formula & space group & case & experiment & functional & remark & result \\
\hline
triclinic NSe₂O & P-1, triclinic & - & - & M08-SO & - & theoretical band gap 4.00 eV \\
rhombohedral SnS₂ & R-3m, rhombohedral & ε_[1-100] = +4.5%, uniaxial & unstrained SnS2 (P-3m1): highest zone-centre phonon 339 cm⁻¹ (single crystal, room-temperature far-infrared reflectivity) & r2SCAN+D3(BJ) & without LO-TO splitting & highest zone-center phonon 351 cm-1 \\
trigonal B₇AlN₄P₄ & P3m1, trigonal & - & - & PET-OMat-S (machine-learned potential) & - & formation energy -0.41 eV/atom \\
hexagonal VTiP & P-62m, hexagonal & - & - & r2SCAN & - & density of states within about 0.2 eV of the Fermi level 1.259 states/eV per atom \\
monoclinic Se & C2/m, monoclinic & under an applied pressure of 4 GPa & - & r2SCAN+D3(BJ) & - & longest distance from Se to its first shell of neighbours 2.150 Å; change in volume -18.29 % \\
orthorhombic Al₅Ag₃ & Fmm2, orthorhombic & - & - & EAM (force field) & - & shear modulus (Hill average) 28.61 GPa; Young's modulus (Hill average) 78.57 GPa; Poisson's ratio (Hill average) 0.373; longitudinal speed of sound in a polycrystal 4.975 km/s; transverse speed of sound in a polycrystal 2.239 km/s; elastic Debye temperature 294.3 K \\
Cd4HgS4Se & R3m & - & - & optB86b-vdW & - & hole mass (harmonic mean over directions) 0.162 m_e \\
cubic SnLa₃O & Pm-3m, cubic & (001) in-plane biaxial strain of +1.6% & - & PBEsol & - & volume 25.4 Å³/atom \\
rhombohedral AgLi₄Cl₅ & R3m, rhombohedral & keeping the Li₄AgBr₅ lattice & - & r2SCAN & - & lowest optical phonon at the zone centre (negative if imaginary) 27.29 cm⁻¹; mean electronic relative permittivity 2.404; long-wavelength refractive index (mean over directions) 1.550; birefringence (extraordinary less ordinary index) -0.009 \\
orthorhombic GaZn₂AgBa & Imm2, orthorhombic & under an applied pressure of 3 GPa & - & HSE06 & - & density of states within about 0.2 eV of the Fermi level 0.348 states/eV per atom \\
VMo2Co9 & P-3m1 & - & - & SevenNet-l3i5 (machine-learned potential) & - & transverse speed of sound in a polycrystal 3.422 km/s; elastic Debye temperature 507.6 K \\
MnFe2Ni & I4/mmm & +2% biaxial strain in the (001) plane, other dimensions held & - & r2SCAN-L & - & density of states within about 0.2 eV of the Fermi level 1.178 states/eV per atom; mean Fermi velocity 2.117 10⁵ m/s; spin polarisation near the Fermi level 3.06 %; largest spin moment on one atom 3.123 μB \\
triclinic CuCs₃F₆ & P-1, triclinic & under an applied pressure of 2 GPa & - & PBEsol & without LO-TO splitting & highest zone-center phonon 485 cm-1 \\
orthorhombic VNbN₂ & Imm2, orthorhombic & - & - & HSE12s & - & theoretical band gap 0.00 eV \\
AlGa3Si2O10 & Pnn2 & - & - & r2SCAN & - & mean electronic relative permittivity 2.939; long-wavelength refractive index (mean over directions) 1.714 \\
monoclinic HfNb₅ & C2/m, monoclinic & - & - & PET-OMAD-S (machine-learned potential) & without LO-TO splitting & highest zone-center phonon 180 cm-1 \\
trigonal PdNiMnS₆ & P312, trigonal & - & - & MS2 & not the ground state & magnetic moment 0.33 μB/atom \\
BaFe2Sb2 & I4/mmm & - & - & TM & not the ground state & density of states within about 0.2 eV of the Fermi level 0.749 states/eV per atom; spin polarisation near the Fermi level -43.14 %; largest spin moment on one atom 2.574 μB \\
tetragonal HgCdSe₂ & P4/mmm, tetragonal & - & - & BEEF-vdW & - & density of states within about 0.2 eV of the Fermi level 0.378 states/eV per atom; mean Fermi velocity 4.977 10⁵ m/s \\
hexagonal NbHf₃C₂N₂ & P-6m2, hexagonal & - & - & SevenNet-l3i5 (machine-learned potential) & - & bulk modulus 238 GPa \\
Zr3Sc2Zn & P4/mmm & - & - & r2SCAN+SOC & - & density of states within about 0.2 eV of the Fermi level 1.175 states/eV per atom \\
Ga5AlP4Sb2 & Pmm2 & - & - & PBEsol+D3(BJ) & doubtful: it includes the strain energy of another functional's geometry & formation energy -0.23 eV/atom \\
hexagonal AlHf₄AsN₂ & P-6m2, hexagonal & - & - & r2SCAN & - & density of states within about 0.2 eV of the Fermi level 0.300 states/eV per atom \\
monoclinic HfCs₂Cl₄Br₂ & C2/m, monoclinic & (100) in-plane biaxial strain of +3% & - & optB88-vdW & - & volume 33.4 Å³/atom \\